Computed values

AgIn2AsSe2 (I-4m2)
functional: r2SCAN meta-GGA
bulk modulus K: 53 GPa

C2PbSiTi4 (P-6m2)
functional: r2SCAN meta-GGA
mass per unit volume: 6.590 g/cm3
average nearest-neighbor distance: 2.310 angstrom
lattice parameter a: 3.139 angstrom
cell length c: 13.31 angstrom
⟨d⟩ from the Pb site to its 12 NNs: 3.078 angstrom

Al2FeSr (Cmcm)
functional: HSE06 hybrid DFT
remark: not the ground state; doubtful
ΔHf: -0.07 eV atom⁻¹

NiPdPt2Sc4 (R-3m), under 8 GPa pressure
functional: GGA-PBEsol
mean atomic volume: 16.0 A^3/atom

Fe3NiPt2 (C2/m), under 3 GPa pressure
functional: r2SCAN meta-GGA
electronic DOS in a window of about ±0.2 eV centered on the Fermi energy: 0.556 states/eV per atom
spin polarization ratio near the Fermi energy: -49.26 %
largest atomic spin magnetic moment: 3.163 Bohr magnetons

NiSe2 (nickel diselenide) (Pbca)
functional: rVV10
mean atomic volume: 18.2 A^3/atom
observed: NiSe2 (Pa-3): volume 17.67 Å³/atom (diffraction)

MoS4Se2W2 (P-6m2)
functional: r2SCAN+rVV10
lattice parameter a: 3.214 angstrom
cell length c: 19.65 angstrom
mass per unit volume: 7.086 g/cm3
average nearest-neighbor distance: 2.449 angstrom

TiSe2 (titanium diselenide) (Pbcn), constrained to the PbSe2 lattice
functional: r2SCAN meta-GGA
energy at which optical absorption first reaches 10 per micrometre: 1.091 eV
reflectance (589 nm): 38.16 %
refractive index n (λ = 589 nm): 2.991
refractive index n (λ = 193 nm): 1.134
k at 193 nm: 0.794
observed: unstrained TiSe2 (P-3m1): refractive index 5.92

blue gold (AuIn2), under uniaxial strain of +1.5% in the [111] direction
functional: DFT-LDA
electronic DOS in a window of about ±0.2 eV centered on the Fermi energy: 0.345 states/eV per atom
average Fermi velocity: 11.58 10⁵ m/s

Fe5NiPt4 (P4/mmm), under uniaxial strain of -0.75% in the [001] direction
functional: GGA-PBEsol
mean atomic volume: 12.9 A^3/atom

CoIn2 (Fddd)
functional: WC
electronic DOS in a window of about ±0.4 eV centered on the Fermi energy: 0.940 states/eV per atom

Ag2Ta2Se5S (Cm), -2% uniaxial strain along [010]
functional: PET-OMAD-S (machine-learned potential)
mean atomic volume: 19.9 A^3/atom

Zr2PtS6 (P-31m), +1% biaxial strain in the (0001) plane
functional: r2SCAN+D3(BJ)
median photon energy hν for optical transitions: 3.726 eV
E(ε) − E(0): 1.706 meV per atom
average in-plane stress (σxx + σyy)/2 (tensile > 0): 1.303 GPa

BaFeNiO5Y (P4mm)
functional: PBEsol+SOC
remark: doubtful
electronic DOS in a window of about ±0.2 eV centered on the Fermi energy: 0.473 states/eV per atom
largest atomic spin magnetic moment: 3.378 Bohr magnetons
maximum magnitude of the site-projected orbital moment: 0.082 Bohr magnetons

C2V2Zr (Immm)
functional: HSE06 hybrid DFT
remark: without LO-TO splitting
highest phonon wavenumber at q = 0 (without LO–TO splitting): 698 cm-1

Ba3LaMg4 (P4/mmm)
functional: PET-OMat-S (machine-learned potential)
mean atomic volume: 38.7 A^3/atom

NO2SrTa (Ima2), (001) plane strained biaxially by -4.5%, remaining dimensions unchanged
functional: evGW0@r2SCAN
computed energy band gap: 2.02 eV
observed: unstrained NO2SrTa (I4/mcm): band gap 2.1 eV

BiMg (P6_3/mmc), constrained to the LiBi lattice
functional: vdW-DF-C09
average Fermi velocity: 8.433 10⁵ m/s

PtNi2Pb4 (R-3m)
functional: r2SCAN meta-GGA
electronic DOS in a window of about ±0.2 eV centered on the Fermi energy: 0.451 states/eV per atom

joséite-B (Bi4STe2)
functional: vdW-DF-cx
mean atomic volume: 31.7 A^3/atom

CoNi4PtW6 (Amm2), -4.5% equibiaxial strain in (100)
functional: vdW-DF-cx
computed energy band gap: 0.00 eV

MnHg3Se4 (P-43m), +1% biaxial strain in the (111) plane
functional: MACE-MPA-0 (machine-learned potential)
E(ε) − E(0): 1.272 meV per atom
average in-plane stress (σxx + σyy)/2 (tensile > 0): 0.689 GPa

B6Bi3PSb2 (P3m1), ε = +2.4% along [1-100], all other strain components zero
functional: HSEsol
computed energy band gap: 0.22 eV

ordered Hf1.5Ti2.5Zn (Amm2)
functional: r2SCAN meta-GGA
remark: doubtful: it relaxed to a cell whose proportions differ from the given one's by over 8%
mean atomic volume: 18.2 A^3/atom

Be8HfSc3 (Fmmm)
functional: r2SCAN-L
remark: doubtful: it includes the strain energy of another functional's geometry
ΔHf: -0.11 eV atom⁻¹

Ga2Te5 (digallium pentatelluride) (Cmc2_1)
functional: HSE06+D3
computed min. direct gap: 1.462 eV
observed: Ga2Te5 (I4/m): smallest direct gap 1.36 eV (film, optical absorption corrected for scattering)

GaN2Ni4Zn (P-6m2)
functional: PBEsol+DMFT
largest persistent d-electron local moment in the paramagnet: 0.168 Bohr magnetons
max. d-shell μ_inst: 1.120 Bohr magnetons
ratio of the quasiparticle effective mass to the band mass: 1.379

C4H8N10O8 (P-1)
functional: DFT-LDA
remark: doubtful
mh* (harmonic average over directions): 7.264 m_0

ZrSnTe10 (Amm2), at 6 GPa
functional: MS-B86bl
computed energy band gap: 0.00 eV

BaGeO6Te (P-6c2)
functional: SevenNet-l3i5 (machine-learned potential)
frequency of the lowest Γ-point optical mode (negative values denote imaginary frequencies): 52.21 cm-1

PtSe4Zr (P2/m)
functional: DFT-LDA
electronic DOS in a window of about ±0.2 eV centered on the Fermi energy: 0.082 states/eV per atom

In2Ga3Al3As8 (P3m1)
functional: HSE06 hybrid DFT
computed energy band gap: 1.17 eV